Calculated properties

Calculations on TiTaMg2 (P4/mmm) with r2SCAN yield a volume of 19 Å³ per atom.

With LDA, we obtain for Hg4STe3 (No. 160) (remark: doubtful: it includes the strain energy of another functional's geometry) a formation energy of -0.1 eV atom⁻¹.

Calculations on Mg2Cd2HgTe5 (No. 160) with PBEsol yield a lowest ω_opt(Γ) (< 0 if imaginary) of 17.85 cm-1.

Calculations on Cd5S2Se2Te (No. 119) with PET-OMat-S (machine-learned potential) yield an elastic stiffness c44 of 21.85 GPa, a Poisson's ratio from the Hill-averaged bulk and shear moduli of 0.344, a longitudinal acoustic velocity (polycrystalline average) of 3.591 km s⁻¹, a transverse wave speed c_T in a polycrystalline solid of 1.751 km s⁻¹ and a θ_D^el of 189.5 K.

Calculations on Li2HOCl (No. 99) with evGW0@r2SCAN yield a calculated minimum direct band gap of 9.188 eV.

Calculations on SnGeSi6 (No. 111) (-2.4% isotropic strain within the (001) plane) with r2SCAN (remark: without LO-TO splitting) yield a maximum zone-center phonon frequency (no LO-TO splitting) of 489 cm-1.

Calculations on MgZnSi2Sb3P (P1) (+1.6% uniaxial strain along [001]) with r2SCAN yield a volume of 26 Å³ per atom.

Calculations on V2CO (No. 160) with PBEsol yield a formation energy of -1.2 eV atom⁻¹.

With optB86b-vdW, we obtain for RuPt2CuAl2 (No. 115) a volume of 17 Å³ per atom.

Calculations on TaW2N3 (No. 186) with r2SCAN yield a volume of 12 Å³ per atom.

With PBEsol, we obtain for wurtzite zinc selenide (under uniaxial strain of +1% in the [1-100] direction) a volume of 22 Å³ per atom. As measured, unstrained ZnSe (P63mc) has a volume of 22.39 Å³/atom (diffraction).

With PBEsol, we obtain for Bi4O7 (No. 2) (+2% isotropic strain within the (001) plane) (remark: doubtful) a direction-averaged optical dielectric constant of 7.150 and an orientationally averaged refractive index in the long-wavelength limit of 2.674.

With HSE06, we obtain for AuZn (No. 187) (remark: without LO-TO splitting) a maximum zone-center phonon frequency (no LO-TO splitting) of 149 cm-1.

With r2SCAN, we obtain for Cd3Mg3Se5Te (No. 156) a volume of 29 Å³ per atom.

With r2SCAN, we obtain for Zn4SSe2Te (No. 115) a formation energy of -0.8 eV atom⁻¹.

With r2SCAN, we obtain for vacancy-ordered double perovskite rubidium hexabromoplatinate (No. 225) a lowest ω_opt(Γ) (< 0 if imaginary) of 24.13 cm-1.

With r2SCAN+SOC, we obtain for CuHg2GaSe4 (No. 121) a calculated electronic band gap of 0.0 eV.

Calculations on Sc4HfTiIn6 (I4/mmm) with N12 (remark: doubtful) yield a formation energy of -0.4 eV atom⁻¹.

Calculations on RbKAuSb (No. 11) with r2SCAN (remark: doubtful) yield a direction-averaged optical dielectric constant of 6.584 and an orientationally averaged refractive index in the long-wavelength limit of 2.566.

With r2SCAN, we obtain for Sc2Se2Te (No. 71) (constrained to the Y2Se2Te lattice) a calculated minimum direct band gap of 1.689 eV.

With PBEsol, we obtain for cubic Laves phase LaRh2 (remark: without LO-TO splitting) a maximum zone-center phonon frequency (no LO-TO splitting) of 247 cm-1.

Calculations on zinc-blende magnesium sulfide with CHGNet 0.3.0 (machine-learned potential) yield a volume of 23 Å³ per atom. When MgS (Fm-3m) is measured, the volume is 17.61 Å³/atom (diffraction).

With LDA, we obtain for IBr3 (No. 2) (under an applied pressure of 3 GPa) (remark: without LO-TO splitting) a maximum zone-center phonon frequency (no LO-TO splitting) of 223 cm-1.

Calculations on CsRbAgSb (Ama2) with r2SCAN yield a formation energy of -0.5 eV atom⁻¹.

Calculations on L12 TiPt3 (No. 221) (under an applied pressure of 12 GPa) with HSE06 (remark: without LO-TO splitting) yield a maximum zone-center phonon frequency (no LO-TO splitting) of 194 cm-1.

With r2SCAN, we obtain for VZrCN (No. 109) a volume of 11 Å³ per atom.

Calculations on MoAu5 (C2/m) with PET-OMat-S (machine-learned potential) yield a volume of 18 Å³ per atom.

Calculations on MgBe2ZnS4 (P-42m) (-1% biaxial strain in the (001) plane) with HSE06 yield a lowest ω_opt(Γ) (< 0 if imaginary) of 119.4 cm-1.

Calculations on BeZn3Te4 (No. 115) with HSE06 yield a calculated electronic band gap of 2.6 eV.

Calculations on Sc3N2S (No. 71) with PET-OMAD-S (machine-learned potential) yield a lowest ω_opt(Γ) (< 0 if imaginary) of 141.4 cm-1.

Calculations on K2SrPb2Se4 (No. 12) with PBEsol yield a lowest ω_opt(Γ) (< 0 if imaginary) of 32.31 cm-1.

Calculations on barium peroxide (BaO2) (No. 63) with PET-OMat-S (machine-learned potential) (remark: doubtful: it relaxed to a cell whose proportions differ from the given one's by over 8%) yield a lowest ω_opt(Γ) (< 0 if imaginary) of 89.55 cm-1.